Calculated properties

Formula  Symmetry  Case  Theory  Remark  Result  measured
Mg$_{8}$EuSr$_{7}$O$_{16}$  Pm, no. 6  -  r²SCAN0  -  mass density 4.85 g/cm3; energy relative to competing phases 93 meV/atom  -
kyawthuite (BiSbO4)  C2/c  -  DD-RSH-CAM with spin-orbit coupling  -  computed difference between the lowest direct and fundamental band gaps (E$_{dir}$ − E$_{g}$) in DD-RSH-CAM 0.25 eV  -
Zr24Sn7RuO64  Cm  -  DFT-HSE06  -  computed energy band gap 3.44 eV  -
CdBi$_{9}$Ca$_{4}$SbO$_{30}$  P3, no. 143  -  HSEsol  -  computed energy band gap 2.69 eV  -
AgCu$_{5}$Ba$_{3}$Na (001) surface  P2$_{1}$/m, no. 11  -  DFT-r2SCAN  -  electron work function 2.09 eV  -
LaYMgTeSe3  Pnma  Li on Mg's site  r²SCAN, against HSE06's band edges  -  acceptor level above the VBM 0.61 eV; depth of the deepest CTL from the closest band edge 0.61 eV; defect luminescence band maximum 1.70 eV; classical barrier for nonradiative carrier capture 1.45 eV  -
IrTi  Pm$\bar{3}$m, no. 221  -  DFT-r2SCAN  -  E$_{form}$ -0.84 eV per atom  -
Pr3AsO6  Cmc21  -  DFT-r2SCAN  -  mass density 6.00 g/cm3; energy relative to competing phases 48 meV/atom  -
Ac2Si2S7  Pc  -  DFT-HSE06  -  computed energy band gap 3.61 eV  -
Ba$_{2}$CsPCl$_{2}$  P6$_{3}$/mmc, no. 194  -  r²SCAN+rVV10  -  average volume per atom 36.6 Å3/atom  -
Bi$_{4}$Pb$_{3}$Ni$_{2}$  Pmn2$_{1}$, no. 31  -  DFT-r2SCAN  -  bulk elastic modulus 29 GPa  -
gallium antimonate (GaSbO$_{4}$)  P2$_{1}$/c, no. 14  (011) facet  r²SCAN+rVV10  -  semilocal ionization energy 8.21 eV; semi-local DFT electron affinity (EA) 6.19 eV  -
monoclinic silver orthovanadate  -  -  r²SCAN+rVV10  -  mass density 6.45 g/cm3; energy relative to competing phases -39 meV/atom; atomisation energy per atom 4.49 eV per atom  -
WV$_{12}$N$_{3}$  P$\bar{1}$, no. 2  -  DFT-r2SCAN  -  E$_{form}$ -0.62 eV per atom  -
Ag5Au2In5(SO4)12  P-1  -  DFT-HSE06  with spin-orbit coupling  energy relative to competing phases 21 meV/atom  -
MgCa$_{3}$O (310) surface  Pm$\bar{3}$m, no. 221  -  DFT-r2SCAN  -  electron work function 2.86 eV  -
ordered In$_{0.0625}$Ga$_{0.9375}$N  I$\bar{4}$3m, no. 217  -  DFT-HSE06  -  magnetic moment 0.00 μ_B/atom  -
In$_{2}$Sc$_{6}$N$_{5}$  P6$_{3}$/mmc, no. 194  -  r²SCAN+rVV10  -  E$_{form}$ -1.81 eV per atom  -
Pb3MgS4  R-3m  -  a fit to the RPA's screening (on r²SCAN's bands)  -  range-separation parameter 1.21 Å⁻¹  -
NiHf  Pnma, no. 62  -  DFT-r2SCAN  -  G-modulus 41 GPa; Young modulus 112 GPa  -
CoHf$_{10}$Sb$_{5}$  I422, no. 97  -  DFT-r2SCAN  -  G-modulus 64 GPa; Young modulus 166 GPa  -
Mn3Pt7Au2  C2221  (110) surface  DFT-r2SCAN  -  electron work function 5.12 eV  -
Au$_{3}$Mg$_{4}$Na$_{3}$Sb$_{2}$O$_{12}$  C2/m, no. 12  -  DFT-r2SCAN  -  energy relative to competing phases 0 meV/atom  -
NiAs-type magnesium telluride  P6$_{3}$/mmc, no. 194  -  DFT-HSE06  -  average volume per atom 26.1 Å3/atom  MgTe (P63mc): volume 32.42 Å³/atom (diffraction)
CaBa$_{2}$O$_{3}$  P$\bar{3}$m1, no. 164  -  DFT-HSE06  -  computed direct band gap 3.79 eV  -
sodium superoxide (NaO$_{2}$)  Cmcm, no. 63  -  DFT-r2SCAN  -  G-modulus 28 GPa; Young modulus 70 GPa  -
AlZnCu$_{4}$  Pmmn, no. 59  -  DFT-r2SCAN  -  magnetic moment 0.00 μ_B/atom  -
ordered MgGa$_{0.5}$Al$_{0.5}$AsTe  Pm, no. 6  -  r²SCAN+rVV10  -  magnetic moment 0.00 μ_B/atom  -
Cu$_{6}$Ni$_{2}$Re$_{3}$Ta$_{2}$Ti$_{5}$  P4/mmm, no. 123  -  DFT-r2SCAN  -  average formation energy E$_{f}$ for a vacancy set 2.04 eV  -
Ni$_{3}$NaO$_{6}$  C2/m, no. 12  -  r²SCAN+U  -  mass density 4.27 g/cm3; energy relative to competing phases 21 meV/atom  -
Bi$_{3}$Y$_{2}$Ca$_{2}$  R$\bar{3}$m, no. 166  -  r²SCAN+rVV10  -  average volume per atom 35.7 Å3/atom  -
La8Sc8SbAsSe12S8Br2  P1  -  DFT-r2SCAN  -  E$_{form}$ -2.15 eV per atom  -